Calculated properties

CTe2 [Pbcn] / LDA / volume 30.8 Å³ per atom
CrP2 (chromium diphosphide) [P63/mmc, hexagonal] / mBEEF / hole mass (harmonic mean over directions) 0.692 m_e
In5AgLa [P4/mmm, tetragonal], -0.75% biaxial strain in the (001) plane / HSE / theoretical band gap 0.00 eV
SnGeS3 [P-31m, trigonal], on the lattice of SnGeSe3 / rev-vdW-DF2 / reflectance at 589 nm 28.04 % / refractive index at 589 nm 2.917 / extinction coefficient at 589 nm 0.934 / refractive index at 193 nm 1.523 / extinction coefficient at 193 nm 1.965
In4Pt3IrSr2 [P-4m2, tetragonal], at 3 GPa / optB88-vdW / density of states within about 0.2 eV of the Fermi level 0.482 states/eV per atom
cubic palladium diselenide / rVV10 / density of states within about 0.4 eV of the Fermi level 0.589 states/eV per atom / shear modulus (Hill average) 16.99 GPa / Young's modulus (Hill average) 47.69 GPa / energy relative to the octahedral (1T) structure 21.37 meV/atom / Poisson's ratio (Hill average) 0.404 / longitudinal speed of sound in a polycrystal 3.903 km/s
HgIn4As4S [R3m] / r²SCAN / formation energy -0.37 eV per atom
SnCdCl6 [R-3, rhombohedral] / MS0 / onset of strong absorption (10 per μm) 3.405 eV / reflectance at 589 nm 11.93 % / refractive index at 589 nm 2.055 / extinction coefficient at 589 nm 0.000 / refractive index at 193 nm 2.246 / extinction coefficient at 193 nm 0.873
BaO4 [C2/c, monoclinic] / SevenNet-l3i5 (machine-learned potential) (remark: doubtful: it relaxed to a cell whose proportions differ from the given one's by over 8%) / formation energy -1.11 eV per atom
AuIn5Sb6 [C222, orthorhombic] / r²SCAN / formation energy -0.14 eV per atom
Al2Co [I4/mmm, tetragonal] / HSE (remark: doubtful: a missing or small moment may come from starting with too little spin, or none) / density of states within about 0.2 eV of the Fermi level 0.312 states/eV per atom / mean Fermi velocity 4.929 10⁵ m/s
Rh2FeTi3 [P4/mmm, tetragonal] / PET-OMat-S (machine-learned potential) (remark: without LO-TO splitting) / highest zone-center phonon 287 cm⁻¹
Zn5CdSe4Te2 [P31m, trigonal], +1.6% biaxial strain in the (0001) plane / HSE / theoretical smallest direct gap 1.852 eV / energy relative to the unstrained cell 4.076 meV/atom / mean in-plane stress, positive in tension 1.696 GPa
IrMo [Pnma, orthorhombic] / TPSS / density of states within about 0.4 eV of the Fermi level 0.790 states/eV per atom
Zn5Cd3Te8 [R3m, rhombohedral], at 3 GPa / r²SCAN / change in volume -5.635 %
NpSb (neptunium antimonide) [P4/mmm, tetragonal] / rVV10 / magnetic moment 2.23 μB per atom
SnPbSe3 [P4/mbm, tetragonal] / MACE-MPA-0 (machine-learned potential) (remark: without LO-TO splitting) / highest zone-center phonon 162 cm⁻¹
ZnPtAg3 [Cm] / HSEsol / theoretical band gap 0.00 eV
Hf2AgCuK2S6 [Amm2, orthorhombic] / GAM (remark: doubtful: it includes the strain energy of another functional's geometry) / formation energy -0.87 eV per atom
NiGe (nickel germanide) [C2/m, monoclinic], +0.5% biaxial strain in the (001) plane / GGA-PBEsol / volume 13.2 Å³ per atom; vs experiment: unstrained NiGe (Pnma): volume = 13.40 Å³/atom (diffraction)
Be2CaNa2F8 [R-3m, rhombohedral] / PET-MAD-S 1.6 (machine-learned potential) / lowest optical phonon at the zone centre (negative if imaginary) -74.24 cm⁻¹
SnZrS2Se2 [C2/m, monoclinic] / r²SCAN+rVV10 / mean distance from the Zr site to its 6 nearest neighbours 2.657 Å
Mn2V2C3 [C2/m, monoclinic] / r²SCAN / magnetic moment 0.80 μB per atom
Ga2MnV3C2 [P3m1, trigonal] / r²SCAN / magnetic moment 0.34 μB per atom